{"formula": "Ta", "sg": "Im-3m", "case": "(111) surface, 8.5 Å film", "xc": "PBE", "work function [eV]": 3.77, "observed": "work function 4 eV (single crystal, (111) face, linear temperature fit extrapolated to 0 K, thermionic emission)"}
{"formula": "indium phosphide (InP)", "case": "(110) film, about 13 Å thick, with As for the outermost P", "xc": "HSE06@PBE", "valence band maximum below the vacuum level [eV]": 5.33}
{"formula": "rock-salt SrO(110) slab", "sg": "Fm3̄m", "case": "7.2 Å film", "xc": "LDA", "valence band maximum below the vacuum level [eV]": 3.50}
{"formula": "dolomite-type MgCdC₂O₆", "case": "substitutional Ga impurity at the Mg site, 1 in 4", "xc": "SevenNet-0 (machine-learned potential)", "ΔE_sub [eV]": 3.00}
{"formula": "BaSrNb2O6", "sg": "P4/mmm", "case": "neutral O vacancy (site 3 of 3), 30-atom cell", "xc": "PBEsol", "mean outward displacement of first-shell atoms from the defect site [angstrom]": 0.006, "maximum host-atom displacement [angstrom]": 0.053}
{"formula": "orthorhombic rubidium lithium oxide (RbLiO)", "sg": "Pnma", "xc": "PBEsol", "cell volume per atom [Å³/atom]": 16.7, "observed": "volume 17.11 Å³/atom (diffraction)"}
{"formula": "β-Ag₂Te", "sg": "P2₁/c", "xc": "RPBE", "remark": "doubtful", "electronic DOS in a window of about ±0.4 eV centered on the Fermi energy [states/eV per atom]": 0.058}
{"formula": "SiCO4", "sg": "P1", "xc": "PBEsol", "cell length a [angstrom]": 4.418, "lattice parameter b [angstrom]": 6.116, "unit cell dimension c [angstrom]": 6.179, "volumetric mass density [g cm⁻³]": 2.423, "mean NN distance [angstrom]": 1.444, "average bond length from Si to its 4 closest atoms [angstrom]": 1.638}